Crystal	Symmetry	System	Functional	Result	experimental value
W3Fe2O12	Pm, #6	-	r2SCAN+U	calculated density 4.17 g cm⁻³; formation energy with respect to competing phases 84 meV/atom	W3Fe2O12 (tetragonal): density 7150 kg/m³
Fe2O5P	I41md, #109	-	DFT (r2SCAN)	highest magnetic moment on any atom 3.71 μ_B; saturation magnetization 0.00 T; energy gain of the FM state over the most stable alternative spin configuration -85.1 meV per magnetic atom	Fe2O5P (Pnma): ordered moment 4.22 μB (for Fe, the larger of two iron sites, at 12.1 K)
KCuHfS3	Cmcm	species: K, start: crystal	DFT (r2SCAN)	energy to give off solid K 2.89 eV per K atom; relative mass loss Δm/m0 for the first K removal step 10.4 %	-
Ti8Ni9Si2	P-6m2	-	DFT (r2SCAN)	magnetic moment 0.00 μB per atom	-